In2GaP3 (space group I-4m2) (-3% biaxial strain in the (110) plane, other dimensions held) was studied in TASK, where its electron effective mass m* equals 0.26 m_0. Within PBE+SOC, an atomically thin sheet of LiGaTe2 (remark: doubtful) is found to have a DOS near EF (about ±0.2 eV) of 0.302 states/eV per atom. Within PBEsol+D3, Ga2PAs (space group Pmn21) is found to have a directional harmonic mean hole mass ⟨1/mh*⟩⁻¹ of 0.157 m_0. Within AM05, GeSi9 (space group R3m) (remark: doubtful: it includes the strain energy of another functional's geometry) is found to have an E_form of 0.01 eV/atom. Within HSE06@PBE, NaLiTa2O6 (space group Cmmm) is found to have a theoretical band gap of 4.15 eV. PbCd3Se4 (space group Cm) (+1.2% biaxial strain in the (100) plane) was studied in DFT-LDA, where its average volume per atom equals 27.8 Å³/atom. Within DFT (PBEsol), willemite-II Si3N4 is found to have a crystallographic density Dx of 3.461 g/cm3, an average nearest-neighbour interatomic distance of 1.748 angstrom, an a-axis length of 6.457 angstrom and an average nearest-neighbor distance at the 4-coordinate Si site of 1.748 angstrom. When Si3N4 (hexagonal) is measured, the density is 3180 kg/m³. InGa3Se3S (space group P3m1) (+1% uniaxial strain along [0001]) was studied in r²SCAN+rVV10, where its theoretical band gap equals 1.40 eV. Within PET-OMat-S+D3(BJ) (machine-learned potential), Ga5AlSb6 (space group Cm) is found to have a lowest optical phonon frequency at Γ (imaginary shown as negative) of 40.95 cm⁻¹. An atomically thin sheet of SnSb2Te4 was studied in DFT (PBE), where its mean 2D Young's modulus equals 73.50 N/m. Within HSE06 hybrid DFT, an atomically thin sheet of HfZrSnSe6 (on the lattice of HfZrTiSe6) is found to have a theoretical minimum direct band gap of 1.092 eV. Within DFT (PBEsol), HfZrSi2 (space group P21/c) (+1.5% uniaxial strain along [001]) is found to have an average volume per atom of 17.1 Å³/atom. Within DFT-LDA, Si5C3Ge2 (space group I-4m2) (+3% biaxial strain in the (001) plane, other dimensions held) is found to have a DOS near EF (about ±0.2 eV) of 0.142 states/eV per atom. rock-salt BaSe (space group Fm-3m) (at 0.5 GPa) was studied in PBE+D3(BJ), where its directional harmonic mean hole mass ⟨1/mh*⟩⁻¹ equals 0.459 m_0. W5Mo3 (space group P2) (at 12 GPa) was studied in AM05, where its average volume per atom equals 15.0 Å³/atom. Within DFT (PBE), CuAlO2 (space group R3m) (remark: doubtful) is found to have a DOS near EF (about ±0.2 eV) of 0.308 states/eV per atom. Nb2W3C2N3 (space group P-6m2) (-1% biaxial strain in the (0001) plane) was studied in r2SCAN meta-GGA, where its DOS near EF (about ±0.2 eV) equals 0.241 states/eV per atom, its energy relative to the unstrained structure equals 5.689 meV per atom and its average in-plane normal stress (+ tensile, − compressive) equals -8.227 GPa. PbCdTe2 (space group P-6m2) (at 1.5 GPa) was studied in rev-vdW-DF2, where its a-axis length equals 4.500 angstrom, its lattice parameter c equals 17.76 angstrom, its crystallographic density Dx equals 6.128 g/cm3, its average nearest-neighbour interatomic distance equals 2.863 angstrom, its shortest center-to-vertex distance in the Te coordination polyhedron equals 2.745 angstrom and its first-shell Te bond distance (max.) equals 3.030 angstrom. Within PBE+D3(BJ), hexagonal CdSe is found to have an average volume per atom of 28.9 Å³/atom. As measured, CdSe (P63mc) has a volume of 28.05 Å³/atom (diffraction). Within MACE-MPA-0 (machine-learned potential), LiZr2NiIn (space group Cmmm) (+1% biaxial strain in the (001) plane) is found to have an energy relative to the unstrained structure of 0.765 meV per atom and an average in-plane normal stress (+ tensile, − compressive) of 0.682 GPa. Within PBE+U, VNO5 (space group P4/n) is found to have a total magnetic moment per atom of 0.00 μ_B/atom. In4AsN3 (space group Cm) was studied in r2SCAN meta-GGA, where its a-axis length equals 13.79 angstrom, its cell parameter along the b axis equals 3.711 angstrom, its lattice parameter c equals 6.466 angstrom, its crystallographic density Dx equals 6.507 g/cm3, its average nearest-neighbour interatomic distance equals 2.236 angstrom and its conventional-cell β equals 117.2 °. Within PBE+D3(BJ), NbReS2Se2 (space group R3m) (+3% biaxial strain in the (0001) plane, other dimensions held) is found to have an energy relative to the unstrained structure of 20.48 meV per atom and an average in-plane normal stress (+ tensile, − compressive) of 5.787 GPa. Within DFT (PBEsol), B2 PdIn (at 10 GPa) is found to have a DOS near EF (about ±0.2 eV) of 0.313 states/eV per atom, an average band velocity magnitude at EF of 11.28 10⁵ m/s and a m.p. of 1827 K. As measured, PdIn (Pm-3m) at ambient pressure has a melting point of 1558 K. B2 FeAl was studied in CHGNet 0.3.0 (machine-learned potential) (remark: without LO-TO splitting), where its highest phonon wavenumber at q = 0 (without LO–TO splitting) equals 260 cm⁻¹. Within r2SCAN meta-GGA, ZrSSe (space group P3m1) is found to have a directional harmonic mean hole mass ⟨1/mh*⟩⁻¹ of 0.397 m_0. Within HSE06 hybrid DFT, a sheet of SnGeSe2 (remark: doubtful: the k-points may have missed a band edge, or a crossing of bands) is found to have a theoretical minimum direct band gap of 1.691 eV. Within MACE-MPA-0 (machine-learned potential), B1 BaS (at 2 GPa) is found to have an average volume per atom of 32.4 Å³/atom. Measurements on BaS (Fm-3m) at ambient pressure find a volume of 32.58 Å³/atom (diffraction). KLaTi2O6 (space group Amm2) (+3% uniaxial strain along [100]) was studied in DFT (PBEsol), where its first-shell Ti bond distance (max.) equals 2.080 angstrom and its average Poisson strain equals -0.849 %. Within DFT (PBEsol), Sc2In2GaN5 (space group R3m) is found to have an electron effective mass m* of 0.47 m_0. Within DFT (PBE), In3GaP4 (space group Cm) (-1% biaxial strain in the (100) plane) is found to have an electron effective mass m* of 0.06 m_0. Within DFT-LDA, Zn3Al2Ge3N8 (space group Cmm2) is found to have a DOS near EF (about ±0.4 eV) of 0.026 states/eV per atom.